Simulation summary

According to r²SCAN+D3(BJ), CH$_{3}$SiNO (Pnma) ((001) plane strained biaxially by -1%) has a calculated minimum direct band gap of 6.260 eV.
At the r²SCAN+rVV10 level, SnCd$_{4}$S$_{3}$Te$_{2}$ (R3m) shows a ΔH$_{f}$ of -0.53 eV per atom.
According to r²SCANh, Al$_{7}$InAs$_{7}$P (Cm) has a calculated bandgap of 2.13 eV.
At the DFT (PBEsol) level, MnLiAs (P4/nmm) (same cell size and shape as CrMnAs) shows a mean distance to the closest neighbouring atom of 2.334 Å and an average nearest-neighbor distance at the 12-coordinate Li site of 2.590 Å.
According to r2SCAN meta-GGA, Ag$_{4}$Ge$_{2}$S$_{4}$TeSe (Cm) ((001) plane strained biaxially by -2%) has a lattice constant a of 7.033 Å, a lattice parameter b of 11.72 Å, a lattice parameter c of 6.941 Å, a calculated density of 5.290 g/cm3, a mean distance to the closest neighbouring atom of 2.343 Å and a d$_{min}$(Ag–first shell) of 2.479 Å.
Experiment gives WCuO4 (P-1) a volume of 11.10 Å³/atom (diffraction). At the DFT (PBEsol) level, monoclinic wolframite-type WCuO$_{4}$ (P2/c) (remark: not the ground state) shows a V/N of 10.7 Å³ per atom.
At the PET-OMat-S (machine-learned potential) level, Cd$_{12}$Gd$_{3}$Ca (P-6m2) shows a ΔH$_{f}$ of -0.29 eV per atom.
According to PET-OMat-S (machine-learned potential), Sc2Ti2CrAl3 (I-4m2) has a V/N of 17.0 Å³ per atom.